DFT results

When AlSb (aluminum antimonide) is calculated with revPBE+D3, the isotropic shear modulus is 29.7 GPa, the isotropic Young's modulus is 75.8 GPa, the isotropic Poisson's ratio is 0.277, the elastic constant C11 is 83.2 GPa, the elastic constant C12 is 43.4 GPa and the elastic constant C13 is 43.4 GPa. As measured, it has a shear modulus of 31.9 GPa, a Young's modulus of 83 GPa (polycrystal, 298 K), a Poisson's ratio of 0.268 (isotropic average of measured elastic constants), a C11 of 87.69 GPa (single crystal, 298 K) and a C12 of 43.41 GPa (single crystal, 298 K).
When beta1-Ni₃Si is calculated with optB86b-vdW, the isotropic shear modulus is 107 GPa, the isotropic Young's modulus is 277 GPa, the isotropic Poisson's ratio is 0.291, the elastic constant C11 is 322 GPa, the elastic constant C12 is 170 GPa and the elastic constant C13 is 170 GPa. When it is measured, the Young's modulus is 139.3 GPa.
When B2 TmZn is calculated with optB86b-vdW, the isotropic shear modulus is 35.6 GPa, the isotropic Young's modulus is 91.5 GPa, the isotropic Poisson's ratio is 0.286, the elastic constant C11 is 100 GPa, the elastic constant C12 is 56.6 GPa and the elastic constant C13 is 56.6 GPa. When it is measured, the shear modulus is 38.1 GPa (single crystal, 300 K, Hill average of measured single-crystal elastic constants), the Young's modulus is 97 GPa (single crystal, 300 K, Hill average of measured single-crystal elastic constants), the Poisson's ratio is 0.27 (single crystal, 300 K, Hill average of measured single-crystal elastic constants), the C11 is 103 GPa (300 K) and the C12 is 55.23 GPa (300 K).
We ran r2SCAN0 on Re₂P (rhenium phosphide) (Pnma) and found that its isotropic shear modulus is 229 GPa, its isotropic Young's modulus is 565 GPa, its isotropic Poisson's ratio is 0.233, its elastic constant C11 is 774 GPa, its elastic constant C12 is 216 GPa and its elastic constant C13 is 228 GPa.
We ran r2SCAN+D4 on Ni and found that its isotropic shear modulus is 112 GPa, its isotropic Young's modulus is 287 GPa, its isotropic Poisson's ratio is 0.288, its elastic constant C11 is 319 GPa, its elastic constant C12 is 179 GPa and its elastic constant C13 is 179 GPa. In the lab, it shows a shear modulus of 80 GPa, a Young's modulus of 210 GPa (298 K), a Poisson's ratio of 0.31 (293 K), a C11 of 250 GPa (single crystal, 298 K, demagnetised) and a C12 of 152 GPa (single crystal, 298 K).
When reedmergnerite (NaSi₃BO₈) is calculated with LAK, the isotropic shear modulus is 53.6 GPa, the isotropic Young's modulus is 132 GPa, the isotropic Poisson's ratio is 0.235, the elastic constant C11 is 240 GPa, the elastic constant C12 is 17.6 GPa and the elastic constant C13 is 53.8 GPa.
When AlAs (aluminum arsenide) is calculated with PBE+D3, the isotropic shear modulus is 40.6 GPa, the isotropic Young's modulus is 103 GPa, the isotropic Poisson's ratio is 0.266, the elastic constant C11 is 109 GPa, the elastic constant C12 is 55.0 GPa and the elastic constant C13 is 55.0 GPa. In experiments on it, the shear modulus is 44 GPa, the Young's modulus is 116 GPa, the Poisson's ratio is 0.3 (zincblende), the C11 is 120.5 GPa (cubic, 298 K) and the C12 is 57.2 GPa (zinc blende, 300 K).
We ran MS2 on hcp Hf and found that its isotropic shear modulus is 60.6 GPa, its isotropic Young's modulus is 155 GPa, its isotropic Poisson's ratio is 0.277, its elastic constant C11 is 196 GPa, its elastic constant C12 is 72.8 GPa and its elastic constant C13 is 73.5 GPa. Experimentally, it has a shear modulus of 54.7 GPa (298 K, ultrasonic interferometry), a Young's modulus of 136.31 GPa (294 K), a Poisson's ratio of 0.28 (Voigt-Reuss-Hill average from elastic constants), a C11 of 181.1 GPa (single crystal, 300 K), a C12 of 74.7 GPa (hcp, single crystal, 73 K, contains 4.1 mass% Zr) and a C13 of 66.1 GPa (hcp, single crystal, 298 K, contains 4.1 mass% Zr).
When rhombohedral perovskite PrAlO₃ is calculated with r2SCAN+D4, the isotropic shear modulus is 125 GPa, the isotropic Young's modulus is 312 GPa, the isotropic Poisson's ratio is 0.251, the elastic constant C11 is 375 GPa, the elastic constant C12 is 142 GPa and the elastic constant C13 is 102 GPa.
We ran PBE+U on MnWO₄ (manganese tungsten oxide) (P2/c) and found that its isotropic shear modulus is 45.7 GPa, its isotropic Young's modulus is 122 GPa, its isotropic Poisson's ratio is 0.334, its elastic constant C11 is 186 GPa, its elastic constant C12 is 83.7 GPa and its elastic constant C13 is 97.0 GPa.
We ran AM05 on cubic Sc2O3 (Ia-3) and found that its isotropic shear modulus is 83.0 GPa, its isotropic Young's modulus is 215 GPa, its isotropic Poisson's ratio is 0.296, its elastic constant C11 is 277 GPa, its elastic constant C12 is 125 GPa and its elastic constant C13 is 125 GPa. In experiments on it, the shear modulus is 90 GPa (cubic, 293 K), the Young's modulus is 225 GPa (ceramic) and the Poisson's ratio is 0.288 (polycrystal, 99.8% dense, ultrasonic pulse-echo).
We ran revPBE+D3 on dimorphite (As4S3) (Pnma) and found that its isotropic shear modulus is 12.0 GPa, its isotropic Young's modulus is 29.2 GPa, its isotropic Poisson's ratio is 0.214, its elastic constant C11 is 31.7 GPa, its elastic constant C12 is 10.4 GPa and its elastic constant C13 is 9.6 GPa.
When cubic Y₂O₃ is calculated with r2SCAN0, the isotropic shear modulus is 70.1 GPa, the isotropic Young's modulus is 183 GPa, the isotropic Poisson's ratio is 0.304, the elastic constant C11 is 233 GPa, the elastic constant C12 is 117 GPa and the elastic constant C13 is 117 GPa. When Y2O3 (Ia-3) is measured, the shear modulus is 65.5 GPa (cubic, polycrystal, 298 K, resonance), the Young's modulus is 165 GPa (cubic, ceramic), the Poisson's ratio is 0.295 (293 K), the C11 is 233 GPa (cubic, single crystal, 298 K) and the C12 is 112 GPa (cubic).
We ran revTPSS on L12 ScAl₃ and found that its isotropic shear modulus is 77.0 GPa, its isotropic Young's modulus is 181 GPa, its isotropic Poisson's ratio is 0.176, its elastic constant C11 is 192 GPa, its elastic constant C12 is 43.9 GPa and its elastic constant C13 is 43.9 GPa. Experimentally, it has a shear modulus of 68.4 GPa (polycrystal, ultrasonic pulse echo), a Young's modulus of 166 GPa (295 K) and a Poisson's ratio of 0.201.
We ran r²SCAN on B₄C (Cm) and found that its isotropic shear modulus is 212 GPa, its isotropic Young's modulus is 495 GPa and its isotropic Poisson's ratio is 0.165. Experimentally, B4C (R-3m) has a shear modulus of 200 GPa, a Young's modulus of 440 GPa and a Poisson's ratio of 0.18 (ceramic, hot-pressed, 99.5% dense).
We ran revPBE on pyrochlore Y₂Ti₂O₇ and found that its isotropic shear modulus is 94.8 GPa, its isotropic Young's modulus is 241 GPa, its isotropic Poisson's ratio is 0.272, its elastic constant C11 is 320 GPa, its elastic constant C12 is 104 GPa and its elastic constant C13 is 104 GPa. In experiments on it, the C11 is 329.5 GPa (single crystal, resonant ultrasound spectroscopy).
We ran optB88-vdW on Ca2Fe2O5 (Pnma) and found that its isotropic shear modulus is 49.8 GPa, its isotropic Young's modulus is 132 GPa, its isotropic Poisson's ratio is 0.328, its elastic constant C11 is 187 GPa, its elastic constant C12 is 94.7 GPa and its elastic constant C13 is 90.6 GPa.
We ran LDA on Mg₂Si (magnesium silicide) (Fm3̄m) and found that its isotropic shear modulus is 49.1 GPa, its isotropic Young's modulus is 115 GPa, its isotropic Poisson's ratio is 0.175, its elastic constant C11 is 124 GPa, its elastic constant C12 is 26.5 GPa and its elastic constant C13 is 26.5 GPa. When Mg2Si (Fm-3m) is measured, the shear modulus is 47.6 GPa (Voigt average from measured stiffnesses), the Young's modulus is 117 GPa, the Poisson's ratio is 0.18, the C11 is 121 GPa (300 K) and the C12 is 22 GPa (single crystal, 298 K, adiabatic).
We ran BLYP on hexagonal close-packed Y and found that its isotropic shear modulus is 23.9 GPa, its isotropic Young's modulus is 59.7 GPa, its isotropic Poisson's ratio is 0.248, its elastic constant C11 is 71.1 GPa, its elastic constant C12 is 23.3 GPa and its elastic constant C13 is 22.6 GPa. In experiments on it, the shear modulus is 25.8 GPa (hcp), the Young's modulus is 63.5 GPa (CRC handbook value), the Poisson's ratio is 0.243 (polycrystal, 295 K), the C11 is 77.9 GPa, the C12 is 28.5 GPa (single crystal, 300 K) and the C13 is 21 GPa (hcp, single crystal, 350 K).
We ran HSEsol on W₅B₂₁ (tungsten boride) (P6₃/m) (remark: perhaps far from converged in the k-mesh) and found that its isotropic shear modulus is 271 GPa, its isotropic Young's modulus is 630 GPa and its isotropic Poisson's ratio is 0.162.
We ran optB88-vdW on eulytite (Bi₄Si₃O₁₂) and found that its isotropic shear modulus is 52.9 GPa, its isotropic Young's modulus is 126 GPa, its isotropic Poisson's ratio is 0.192, its elastic constant C11 is 146 GPa, its elastic constant C12 is 29.3 GPa and its elastic constant C13 is 29.3 GPa.
When infinite-layer LaNiO₂ is calculated with r²SCAN, the isotropic shear modulus is 73.0 GPa, the isotropic Young's modulus is 190 GPa, the isotropic Poisson's ratio is 0.302, the elastic constant C11 is 322 GPa, the elastic constant C12 is 142 GPa and the elastic constant C13 is 69.1 GPa.
We ran rVV10 on η-TiNi3 (P63/mmc) and found that its isotropic shear modulus is 97.4 GPa, its isotropic Young's modulus is 250 GPa, its isotropic Poisson's ratio is 0.284, its elastic constant C11 is 336 GPa, its elastic constant C12 is 134 GPa and its elastic constant C13 is 110 GPa.
We ran vdW-DF3-opt2 on kagome metal CsTi₃Bi₅ and found that its isotropic shear modulus is 17.2 GPa, its isotropic Young's modulus is 43.3 GPa, its isotropic Poisson's ratio is 0.260, its elastic constant C11 is 87.5 GPa, its elastic constant C12 is 37.3 GPa and its elastic constant C13 is 14.8 GPa.